PBEsol run on epsilon-dititanium nitride finished: volume per atom = 12.0 Å^3/atom; vs experiment: volume = 12.37 Å³/atom (diffraction)
r²SCAN+rVV10 run on MgHfN2 in I41/amd finished: formation energy = -1.74 eV/atom
DD-RSH-CAM run on strontium titanium tin oxide Sr₃Ti₂SnO₉ in #164 finished: calculated lowest direct band-gap energy E_dir = 5.639 eV
r2SCAN run on MgScGe2 in P4/mmm finished: volume per atom = 18.4 Å^3/atom
PBEsol+D3(BJ) run on caesium hexachloroantimonate in #148 finished: formation energy = -1.25 eV/atom
PBEsol run on BeAlSiP₃ in #9 (remark: doubtful) finished: electron effective mass m* = 0.34 m_e
HSE06 run on silver tetrathiotungstate in #121 finished: calculated band gap = 2.13 eV
PBEsol run on magnesium nickel oxide MgNiO₂ in #47, ε_[001] = -1.5%, uniaxial finished: calculated band gap = 0.75 eV
HSE06 run on rubidium indium bismuth iodide Rb₂InBiI₆ in #148 finished: calculated band gap = 1.12 eV
mBEEF run on wurtzite beryllium monosulfide finished: calculated band gap = 4.45 eV; vs experiment: BeS (F-43m): band gap = 5.5 eV
PBEsol run on Ti4AgAl3 in I4/mmm finished: volume per atom = 15.8 Å^3/atom
r2SCAN run on calcium aluminum oxide Ca₃AlO in #221 finished: mass per unit volume = 2.401 g cm⁻³, ⟨d_NN⟩ = 2.617 angstrom, unit-cell edge length a = 4.833 angstrom, avg. NN distance at the Al site (12 neighbors) = 3.417 angstrom